Calculated properties

formula & symmetry & theory & volume [Å³/atom] & experiment \\
\hline
Ba8As3PCl4 & R-3m & r2SCAN+rVV10 & 36 & - \\
Ca(BF$_4$)$_2$ & C2/m & r²SCAN & 13 & Ca(BF4)2 (Pbca): volume 12.56 Å³/atom (diffraction) \\
RhSi$_3$P$_2$ & P1 & r²SCAN & 17 & - \\
KNaTeF6 & P312 & r²SCAN & 18 & - \\
K$_2$AgBiF$_6$ & P2$_1$/c & r²SCAN & 18 & - \\
AuSbS$_2$ & C2/c & r2SCAN+rVV10 & 25 & - \\
Mg & P6$_3$/mmc & r²SCAN & 23 & - \\
Zr3Co8Ir & R3m & r²SCAN & 13 & - \\
LaAsS$_3$ & Pna2$_1$ & r²SCAN & 24 & - \\
CaAgAl$_3$ & I4mm & r²SCAN & 20 & - \\
Pd$_3$SnTe & Pmmn & r2SCAN+rVV10 & 19 & - \\
RuAg2Cl6 & P-1 & r2SCAN+rVV10 & 22 & - \\